Simulation summary

Li$_2$SnWS$_6$ (R3); HSEsol; calculated band gap 1.18 eV
zinc-blende ScP; PET-MAD-S 1.6+D3(BJ) (machine-learned potential); volume 25.6 Å³ per atom; vs experiment: ScP (Fm-3m): volume 18.74 Å³/atom (diffraction)
MgHg$_2$ZnSe$_4$ (C2); PBE; electron effective mass 0.05 electron masses
CSiO$_4$ (P2$_1$); PBEsol; mean distance from the C site to its 4 nearest neighbours 1.402 Å
Hg$_6$S$_5$Te (P3m1); PBE0 (remark: doubtful: the run may have ended in a false, metastable or unconverged electronic or spin state); calculated smallest direct gap 0.756 eV
PbSi3C2Ge2 (P3m1); r²SCAN; density of states within about 0.4 eV of the Fermi level 0.234 states/eV per atom
Sn3Mo3C4Ge2 (P3m1); rev-vdW-DF2 (remark: doubtful: the average over energy may be far from the value at the Fermi level itself, and can even change the other way); density of states within about 0.4 eV of the Fermi level 0.406 states/eV per atom
Cu$_2$Sc$_2$S$_3$Se (C2), at 0.5 gigapascals; GLLB-SC (remark: doubtful); hole mass (harmonic mean over directions) 2.961 m_e
PbGeO2 (P4/nmm); rVV10; formation energy -1.19 eV per atom
SnHfO$_4$ (P$\bar{4}$2$_1$m), +3% [110] uniaxial strain; SevenNet-0 (machine-learned potential); volume 13.0 Å³ per atom
Cu3Au-type ZrIr$_3$; LDA; volume 14.9 Å³ per atom; vs experiment: volume 15.33 Å³/atom (diffraction)
D022 TiAl$_3$ (I4/mmm); r²SCAN (remark: without LO-TO splitting); highest zone-center phonon 362 cm⁻¹